Formula	Space group	System	Theory	Remark	Magnetic moment [Bohr magnetons per atom]	expt.
HfZr<sub>2</sub>CrN<sub>4</sub>	C2/m	fixed HfZr<sub>2</sub>TiN<sub>4</sub> cell	PBEsol	-	0.14	-
Pb2TiBeSr	P4/nmm	keeping the CaBeTiPb2 lattice	r²SCAN+rVV10	doubtful	0.38	-
CsK2Ni2F7	I4/mmm	-	r2SCAN	-	0.00	-
Sr<sub>4</sub>RhMnO<sub>8</sub>	P4/mmm	-	PBE+U	-	0.31	-
CoAg<sub>2</sub>Cu	P2/m	(010)-plane biaxial strain: +0.8%	PBEsol	-	0.40	-
Ti<sub>3</sub>Nb<sub>2</sub>Cr<sub>3</sub>N<sub>8</sub>	Pm	-	PBEsol	-	0.38	-
MnZn3	Pm-3m	-	r2SCAN	not the ground state	0.82	-
Ba<sub>3</sub>MnO<sub>5</sub>	I4/mcm	-	r2SCAN	-	0.00	-
Lu<sub>2</sub>MnS<sub>4</sub> thiospinel	-	uniaxial [110] strain of +1.5%	PBE	-	0.71	-
CeTe3	-	sheet, -2% biaxial strain in its plane	LDA	doubtful	0.18	-
double perovskite LiLa<sub>2</sub>RuO<sub>6</sub>	-	-	HSE06@PBE	-	0.30	-
Fe<sub>2</sub>Co<sub>3</sub>Ni<sub>3</sub>	R-3m	-	WC	-	1.51	-
VMnO<sub>4</sub>	Cmmm	-	PBEsol	-	0.53	-
PdNi<sub>3</sub>	R-3m	-	PW91	-	0.57	Ni0.75Pd0.25 (alloy, Fm-3m): saturation moment per atom = 0.59 μB
Sr<sub>2</sub>FeSeO<sub>6</sub>	Fm-3m	fixed Sr<sub>2</sub>FeSO<sub>6</sub> cell	PBEsol	-	0.40	-
Hg2CuTi-type Mn<sub>2</sub>CoGe	-	uniaxial [001] strain of +1%	SCAN	doubtful	0.75	unstrained Mn2CoGe (F-43m): saturation moment per atom = 0.7475 μB (polycrystal, 5 K, SQUID)
Pt<sub>2</sub>Pd<sub>2</sub>GeNi	Pmmm	-	PBEsol	-	0.17	-
VOCl	P2/c	-	PBEsol	-	0.00	-
Sr<sub>2</sub>RuNbO<sub>6</sub>	P4/mmm	1.5 GPa	PBE	-	0.02	-
GaVS<sub>2</sub>Se<sub>2</sub>	P-4m2	(001)-plane biaxial strain: -1.5%	PBE+D3(BJ)	-	0.16	-
Fe3Pt2Pd3	P-4m2	-	r2SCAN	-	1.42	-
MnFeNiAl	F-43m	-	RPBE	-	1.00	-
VCrAs2Cl2	P-6m2	+0.5% axial strain in the [11-20] direction	rev-vdW-DF2	doubtful	0.07	-
Li3Co2VO6	C2/m	-3% uniaxial strain along [010], other dimensions held	PBEsol	-	0.17	-
Cu<sub>2</sub>FeGeS<sub>4</sub>	I-42m	-	PBEsol	not the ground state	0.49	-
Ru<sub>3</sub>Co	Pmm2	fixed Ru<sub>3</sub>Pt cell	LDA	-	0.09	-
Fe<sub>2</sub>Pt<sub>3</sub>Pd<sub>3</sub>	P4mm	-	LAK	-	1.18	-
CoFe	Pm-3m	-	WC	-	2.20	saturation moment per atom = 2.42 μB (ordered alloy)
Ni<sub>3</sub>Cu<sub>3</sub>InSn	Pmm2	-	AM05	-	0.00	-
VFe<sub>3</sub>N	P4/mmm	(110)-plane biaxial strain: -1.5%	PBE	doubtful	0.84	-
MnCoS<sub>2</sub>	R-3m	fixed FeCoS<sub>2</sub> cell	PBEsol	-	1.04	-
Co<sub>3</sub>Cu	P4/mmm	-	PBE	-	1.19	-